First-principles data

NiAs2O6 (P-31m) was studied in DFT (PBE), where its a equals 4.851 Å, its lattice parameter c equals 4.482 Å, its ρ_calc equals 5.536 g cm⁻³, its average nearest-neighbor distance equals 1.893 Å and its minimum distance between any two atoms equals 1.863 Å. When it is measured, a = 4.758, c = 4.435 Å (neutron powder diffraction).
In3Ga3Se5Te (Cm) was studied in r2SCAN+D3(BJ), where its a equals 20.22 Å, its cell parameter along the b axis equals 3.936 Å, its lattice parameter c equals 9.500 Å, its ρ_calc equals 5.315 g cm⁻³, its average nearest-neighbor distance equals 2.522 Å and its conventional unit-cell parameter β equals 117.2 deg.
Within WC, a neutral indium monovacancy in Heusler LuAu2In (32-atom cell) is found to have a DOS near EF (about ±0.4 eV) of 0.415 states/eV per atom.
Arsenic on the tin site (next to 2 Ge and 2 Sn) in Sn2GeSi (Pmm2) (25% As) was studied in DFT (PBE), where its DOS near EF (about ±0.4 eV) equals 0.333 states/eV per atom.
PdSeTe (Pca2_1) was studied in DFT (PBE), where its atomic volume equals 23.2 Å^3/atom.
Chlorine on the sulfur site in MoSSe (R3m) (under -3% of biaxial strain in the (0001) plane (on the ordered crystal's own axes), 25% Cl) was studied in PBE+D3(BJ), where its a equals 3.120 Å, its lattice parameter c equals 18.96 Å, its average distance from the dopant site to its 3 nearest neighbors equals 2.462 Å and its change in cell volume per atom equals 1.235 %.
WMoSi4 (C2/m) was studied in DFT (LDA), where its DOS near EF (about ±0.2 eV) equals 0.086 states/eV per atom.
B20-type manganese monogermanide (001) (7.1 Å film) was studied in DFT (PBEsol) (remark: doubtful: it includes the strain energy of another functional's geometry), where its surface energy γ equals 1.71 J/m^2.
AuAgIn (R3m) was studied in DFT (LDA), where its atomic volume equals 18.1 Å^3/atom.
Cd4S2SeTe (R3m) was studied in DFT (PBEsol), where its a equals 4.280 Å and its lattice parameter c equals 42.12 Å.
The (100) surface of diindium pentatelluride (In2Te5) (I4/m) (12.0 Å film) was studied in DFT (PBE), where its calculated E_gap equals 1.01 eV.
ScIn3C3 (11-20) (P-6m2) (5.7 Å film) was studied in DFT (PBEsol), where its DOS near EF (about ±0.2 eV) equals 0.319 states/eV per atom.